| Crystal | Space group | Case | Method | Remark | Result | experimental value |
|---|---|---|---|---|---|---|
| rutile tungsten(IV) oxide (100) surface | - | 7.5 Å thick layer | PBE | - | electronic DOS in a window of about ±0.2 eV centered on the Fermi energy 0.410 states/eV per atom | - |
| tetragonal hafnium dioxide (100) surface | - | 7.2 Å thick layer | LDA | - | CBM depth below vacuum 2.80 eV | HfO2 (phase not stated): electron affinity = 2.5 eV |
| B2 ruthenium monoaluminide (110) surface | - | 6.3 Å thick layer | LDA | - | surface formation energy 2.61 J/m² | - |
| rhombohedral ordered Mg$_{0.5}$Zn$_{0.5}$O (10$\bar{1}$0) surface | R$\bar{3}$m | 5.3 Å thick layer | HSE06@PBE | - | calculated E$_{g}$ (direct) 2.651 eV | Mg0.5Zn0.5O (alloy, P63mc): band gap = 4.5 eV (film) |
| rhombohedral C$_{3}$Nb$_{2}$Ta$_{2}$ | R3m | - | r2SCAN | doubtful: it includes the strain energy of another functional's geometry | E$_{f}$ -0.67 eV per atom | - |
| tetragonal C$_{3}$Nb$_{2}$W$_{2}$ | I4/mmm | - | PBEsol | - | lattice parameter along the a axis 4.341 Å; length of lattice vector c 8.750 Å | - |
| W2MoVS8 | Pmm2 | Sb substituting for W (site 1 of 2), 1 in 4 | LDA | - | substitutional energy 5.86 eV | - |
| tetragonal niobium monophosphide | I4$_{1}$md | - | PBEsol | - | average volume per atom 15.5 Å³ per atom | - |
| orthorhombic AuCoFe$_{2}$ (110) surface | Pmmm | 4.3 Å thick layer | LDA | doubtful | spin polarization near the Fermi level -70.12 % | - |
| rhombohedral AlInO$_{3}$ | R3c | - | PBEsol | - | m$_{h}$* (harmonic average over directions) 2.705 m₀; Hill-averaged shear modulus G$_{H}$ 101.7 GPa; polycrystalline Young's modulus (Hill) 257.6 GPa; elastic stiffness coefficient c$_{11}$ 376.3 GPa; elastic stiffness coefficient c$_{12}$ 157.1 GPa | - |
| Al2SeS | P-6m2 | Sb substituting for Se, under -2.25% of biaxial strain in the (0001) plane, 1 in 8 | PBEsol0 | - | calculated electronic gap between occupied and empty levels 0.000 eV | - |
| germanium(IV) selenide | - | nanosheet | PBEsol | - | lattice parameter along the a axis 3.570 Å; z$_{max}$ − z$_{min}$ of the atomic positions 3.005 Å | - |
| CuTi2S4 | I41/amd | - | r2SCAN | doubtful | electronic DOS in a window of about ±0.4 eV centered on the Fermi energy 0.458 states/eV per atom | - |
| tetragonal Cu$_{3}$Ni$_{3}$Sb$_{2}$ | P$\bar{4}$m2 | - | r2SCAN+SOC | - | electronic DOS in a window of about ±0.4 eV centered on the Fermi energy 0.484 states/eV per atom | - |
| monoclinic aluminum trichloride | C2/m | nanosheet, N = 3 layers | HSE06@PBE | - | CBM depth below vacuum 2.06 eV | - |
| Ga3Al3As2PSb3 | P31m | (10-10) surface, 6.3 Å film | PBEsol+D3 | - | ionization potential (IP) 5.09 eV | - |